| Crystal | Space group | Case | Functional | Remark | Result | measured |
|---|---|---|---|---|---|---|
| 27R-carborundum | - | (0001) in-plane biaxial strain of +1.6% | DFT-PBEsol | - | mean atomic volume 10.6 Å³ per atom | unstrained SiC (27-layer polytype, R3m): volume = 10.34 Å³/atom (diffraction) |
| Y<sub>2</sub>SeS | R3m, #160 | - | DFT-PBEsol | - | E<sub>f</sub> -2.03 eV per atom | - |
| Hf6C | P-31m | - | DFT-r2SCAN | - | calculated energy band gap 0.00 eV | - |
| CdHgZn<sub>2</sub>Te<sub>4</sub> | Cm, #8 | +2% uniaxial deformation along [100] | DFT-PBEsol | without LO-TO splitting | highest phonon wavenumber at q = 0 (without LO–TO splitting) 174 cm^-1 | - |
| V<sub>2</sub>ReCuAs<sub>2</sub> | Imma, #74 | - | PET-MAD-S 1.6 (machine-learned potential) | - | ω<sub>max</sub>(Γ) of the simulation cell 343.4 cm^-1 | - |
| Pt2Mo-type VNi<sub>2</sub> | Immm, #71 | (010) in-plane biaxial strain of -1.6% | DFT-r2SCAN | - | lowest optical phonon frequency at Γ (imaginary shown as negative) 182.6 cm^-1 | - |
| In<sub>5</sub>P<sub>2</sub>As<sub>2</sub>Sb | Cm, #8 | - | DFT-HSE06 | doubtful: it includes the strain energy of another functional's geometry | E<sub>f</sub> -0.30 eV per atom | - |
| MoPd<sub>4</sub> | R-3m, #166 | - | DFT-HSE06 | - | mean atomic volume 14.9 Å³ per atom | - |
| Zn<sub>2</sub>SnPbSb<sub>4</sub> | I-4, #82 | at 1.5 gigapascals | DFT (LDA) | - | calculated energy band gap 0.00 eV | - |
| ScSb<sub>3</sub>Se<sub>4</sub>S<sub>2</sub> | Pm, #6 | - | rVV10 | - | average electron effective mass 0.31 mₑ | - |
| Ti<sub>2</sub>Co<sub>3</sub>Al | R-3m, #166 | - | MS-B86bl | - | E<sub>f</sub> -0.39 eV per atom | - |
| IrRh | R-3m, #166 | - | DFT-r2SCAN | without LO-TO splitting | highest phonon wavenumber at q = 0 (without LO–TO splitting) 221 cm^-1 | - |
| Ta<sub>4</sub>NbV<sub>2</sub> | Cmmm, #65 | - | LDA+SOC | - | calculated energy band gap 0.00 eV | - |
| Ag2ZnPbS4 | I-4 | - | SevenNet-0 (machine-learned potential) | - | lowest optical phonon frequency at Γ (imaginary shown as negative) 33.98 cm^-1 | - |
| CrTiHfN<sub>3</sub> | Imm2, #44 | - | DFT (LDA) | - | DOS within ~0.4 eV of E<sub>F</sub> 0.425 states/eV per atom; spin polarization around the Fermi energy -10.37 %; max. atomic spin moment m<sub>s</sub> 2.137 Bohr magnetons | - |
| PdNi<sub>3</sub>Si<sub>4</sub> | Amm2, #38 | (100) in-plane biaxial strain of +2% | DFT-r2SCAN | - | mean atomic volume 12.2 Å³ per atom | - |
| SrPd2GeP | I4mm | - | r2SCAN+SOC | - | E<sub>f</sub> -0.83 eV per atom | - |
| LaRuSi<sub>3</sub> | I4mm, #107 | - | DFT-HSE06 | - | calculated energy band gap 0.00 eV | band gap = 0 eV (a metal, no gap) |
| CsRbAu<sub>2</sub>I<sub>2</sub>F<sub>4</sub> | Cm, #8 | - | DFT-PBEsol | - | theoretical density 5.256 g/cm^3; nearest-neighbor distance averaged over all atoms 2.328 Å; cell length b 6.826 Å; c-axis lattice parameter 9.170 Å; conventional unit cell angle β 106.5 °; mean first-shell distance at the I site 2.543 Å | - |
| silver(II) sulphate | I-4, #82 | - | DFT-r2SCAN | - | cell length a 5.892 Å; theoretical density 4.165 g/cm^3; nearest-neighbor distance averaged over all atoms 1.600 Å | - |
| V4CuGa | Cmmm | - | MACE-MPA-0 (machine-learned potential) | - | lowest optical phonon frequency at Γ (imaginary shown as negative) 69.34 cm^-1 | - |
| hexagonal Sb2Te | P-3m1 | +0.75% biaxial strain in the (10-10) plane | r2SCAN+D3(BJ) | - | c-axis lattice parameter 17.89 Å; theoretical density 6.421 g/cm^3; nearest-neighbor distance averaged over all atoms 2.975 Å; smallest first-neighbour distance of antimony 2.905 Å; d<sub>max</sub> from Sb to its first coordination shell 3.170 Å; strain perpendicular to the (10-10) plane -0.617 % | unstrained Sb2Te (P-3m1): a = 4.25, c = 17.58 Å |
| full-Heusler HfPd<sub>2</sub>Sn | - | (001) in-plane biaxial strain of -0.8% | DFT (LDA) | - | DOS within ~0.2 eV of E<sub>F</sub> 0.398 states/eV per atom; ⟨v<sub>F</sub>⟩ 5.223 10⁵ m/s; elastic strain energy -0.317 meV/atom; mean in-plane normal stress in the tension-positive convention 0.344 GPa | - |
| SiGe | I2<sub>1</sub>3, #199 | cell parameters taken from SiSn | TM | - | DOS within ~0.4 eV of E<sub>F</sub> 0.163 states/eV per atom | - |